Formula; Symmetry; System; Functional; Remark; Result; experimental value
orthorhombic MoW5; Cmmm; ε_[100] = -2%, uniaxial; DFT (PBE); -; "E_strain 8.010 meV per atom; uniaxial stress (tension positive) -8.197 GPa"; -
BaSrZr2O6; Cmmm; -; DFT-LDA; doubtful: it includes the strain energy of another functional's geometry; enthalpy of formation -3.6 eV per atom; -
fcc nickel; -; +1.5% isotropic strain within the (001) plane; MEAM (force field); -; atomic volume 11 Å³ per atom; unstrained Ni (Fm-3m): volume 10.94 Å³/atom (diffraction)
orthorhombic ZnCuS2; Pmc21; ε_[100] = -2.25%, uniaxial; DFT (PBE); -; atomic volume 19 Å³ per atom; -